| Compound | Symmetry | Case | measured | Functional | Remark | Result |
|---|---|---|---|---|---|---|
| cubic Ag3Zn | Pm-3m | - | - | WC | - | theoretical VBM–CBM gap 0.00 eV |
| rhombohedral CrNiF6 | R-3 | -3% biaxial strain in the (0001) plane, other dimensions held | - | DFT (LDA) | doubtful: the run may have ended in a false, metastable or unconverged electronic or spin state | max. atomic spin moment ms 0.000 μB |
| orthorhombic indium selenide chloride | Pmmn | - | - | MS1 | doubtful: it includes the strain energy of another functional's geometry | E_form -0.76 eV per atom |
| tetragonal CsNa2AsO4 | I-42m | - | - | PET-MAD-S 1.6 (machine-learned potential) | - | G_Hill 18.29 GPa; VRH-averaged elastic modulus E 48.53 GPa; C11 86.49 GPa; C12 38.21 GPa; C13 29.59 GPa; C33 61.61 GPa |
| orthorhombic FeCo7 | Cmmm | - | - | PBEsol+DMFT | - | theoretical VBM–CBM gap 0.00 eV |
| cubic PtFe15 | Pm-3m | - | - | OFR2 | doubtful: it includes the strain energy of another functional's geometry | E_form -0.02 eV per atom |
| MnPt2Ga | Fm-3m | - | - | DFT-r2SCAN | - | density of states within about 0.2 eV of the Fermi energy 0.447 states/eV per atom; average Fermi velocity 7.546 10⁵ m/s; spin polarization near the Fermi level -16.92 %; max. atomic spin moment ms 4.031 μB |
| Al3B5N5As3 | P3m1 | - | - | PET-OMAD-S (machine-learned potential) | - | C11 269.5 GPa; C12 146.0 GPa; C13 47.34 GPa; C33 292.2 GPa; C44 -145.6 GPa |
| tetragonal SrAg6As2 | P4/mmm | at 12 GPa | - | DFT-r2SCAN | - | unit-cell parameter a 4.067 Å; c 9.717 Å; mass density 9.140 g/cm^3; ⟨dNN⟩ 2.699 Å; smallest first-neighbour distance of arsenic 2.528 Å; maximum first-shell As–neighbour separation r_max 2.613 Å |
| orthorhombic Ru3Co5 | Pmm2 | - | - | DFT-PBEsol | - | E_form 0.10 eV per atom |
| NiTiO3 | R32 | R32 order with 12% unlike pairs | NiTiO3 (R-3): volume = 10.11 Å³/atom (diffraction) | DFT-PBEsol | - | volume 9.9 Å³/atom |
| Ti2OF5 | Imm2 | - | - | SevenNet-l3i5 (machine-learned potential) | - | G_Hill 54.86 GPa; VRH-averaged elastic modulus E 141.9 GPa; Poisson's ratio (Hill) 0.293; polycrystalline P-wave velocity 8.063 km/s; isotropic aggregate VS 4.363 km/s; θD^el 589.2 K |